Q: What does r2SCAN meta-GGA give for VCu2Ge (P4/mmm)?
A: The volume is 12.7 A^3/atom.

Q: What does PET-MAD-S 1.6 (machine-learned potential) give for cubic GaRhLi2 (F-43m, no. 216)?
A: The volume is 13.1 A^3/atom.
Experiment gives it a volume of 13.72 Å³/atom (diffraction).

Task: estimate the DFT-LDA result for orthorhombic Ni2Ir4Ge3 (Amm2, no. 38).
Answer: volume 13.3 A^3/atom

Q: What does DFT (PBE) give for monoclinic Y2La4O9 (C2/m, no. 12) (+1% biaxial strain in the (001) plane)?
A: The total energy per atom referenced to zero strain is 0.745 meV/atom and the half-trace of the in-plane stress tensor (compression negative) is 0.782 GPa.

Q: What does DFT-LDA give for monoclinic NbTaLi2O6 (C2, no. 5)?
A: The lowest optical phonon frequency at Γ (imaginary shown as negative) is 64.99 cm⁻¹.

Task: estimate the rigid-ion Morse (force field) result for MgAl2ZrO6 (R32).
Answer: volume 9.5 A^3/atom

Q: What does rev-vdW-DF2 give for Sn3GeSe4 (Cm)?
A: The ΔE_f is -0.25 eV atom⁻¹.

Q: What does r2SCAN meta-GGA give for paraelectric lithium niobate?
A: The theoretical VBM–CBM gap is 2.99 eV.
Experiment gives LiNbO3 (phase not stated) a band gap of 4.19 eV (6 K, indirect, optical absorption).

Q: What does PET-MAD-S 1.6 (machine-learned potential) give for trigonal MoNbN2 (P-3m1, no. 164) (+1% biaxial strain in the (0001) plane)?
A: The volume is 10.6 A^3/atom.

Task: estimate the PBEsol+D3(BJ) result for a 2D sheet of Na2H6SnO6 (remark: doubtful).
Answer: m_h* (harmonic average over directions) 2.923 m0

Task: estimate the DFT (PBE) result for orthorhombic AlW3 (Immm, no. 71) (+1.2% uniaxial strain along [001]).
Answer: density of states within about 0.2 eV of the Fermi energy 0.678 states/eV per atom, average Fermi velocity 3.945 10⁵ m/s, total energy per atom referenced to zero strain 1.778 meV/atom and axial stress under uniaxial loading (tensile positive) 3.063 GPa

Task: estimate the GLLB-SC result for trigonal PbSiC2 (P3m1, no. 156).
Answer: electron effective mass m* 0.10 m0

Task: estimate the revTPSS result for hexagonal iron phosphate (P6_422, no. 181) (remark: not the ground state).
Answer: largest local magnetic moment (spin contribution) 3.995 μ_B
Experiment gives FePO4 (Pnma) an ordered moment of 4.15 μB (for Fe, at 2 K, by neutron diffraction, on a powder).

Q: What does MACE-MPA-0 (machine-learned potential) give for Pb2BiTaO6 (P4/mmm)?
A: The volume is 15.6 A^3/atom.

Q: What does MACE-MPA-0+D3(BJ) (machine-learned potential) give for Cd3HgS4 (P3m1) (-1% uniaxial strain along [11-20])?
A: The total energy per atom referenced to zero strain is 0.259 meV/atom and the axial stress under uniaxial loading (tensile positive) is -0.336 GPa.

Task: estimate the DFT (PBEsol) result for β-iron monoboride (Pnma, no. 62) (no spin).
Answer: volume 7.7 A^3/atom
In experiments on FeB (Pnma), the volume is 8.23 Å³/atom (300 K, diffraction).

Task: estimate the r²SCAN+rVV10 result for trigonal GaIn3Se2S2 (P3m1, no. 156) (-2% biaxial strain in the (0001) plane).
Answer: theoretical VBM–CBM gap 1.44 eV

Q: What does r2SCAN meta-GGA give for rhombohedral ordered In0.5Al1.5O3 (R-3, no. 148) (on the lattice of GaAl3O6)?
A: The static dielectric constant ε_0 is 8.7.

Task: estimate the BLYP result for a 2D sheet of tantalum disulfide (+0.8% biaxial strain in its plane) (remark: without LO-TO splitting).
Answer: maximum zone-center phonon frequency (no LO-TO splitting) 345 cm⁻¹

Q: What does DFT (PBEsol) give for monoclinic Ti2ZrO6 (C2, no. 5) (+0.75% biaxial strain in the (100) plane)?
A: The electron effective mass m* is 1.18 m0.

Q: What does SevenNet-l3i5+D3(BJ) (machine-learned potential) give for monoclinic In2Cu2Se3S (C2, no. 5) (-0.8% uniaxial strain along [010])?
A: The total energy per atom referenced to zero strain is 0.133 meV/atom and the axial stress under uniaxial loading (tensile positive) is -0.236 GPa.

Task: estimate the DFT (PBEsol) result for GeHf2O6 (C2).
Answer: theoretical minimum direct energy gap 4.265 eV

Task: estimate the DFT (PBE) result for cubic GaAuLi2 (F-43m, no. 216) (remark: without LO-TO splitting).
Answer: maximum zone-center phonon frequency (no LO-TO splitting) 391 cm⁻¹

Task: estimate the DFT (PBEsol) result for orthorhombic Ge3CO8 (Cmmm, no. 65).
Answer: volume 8.8 A^3/atom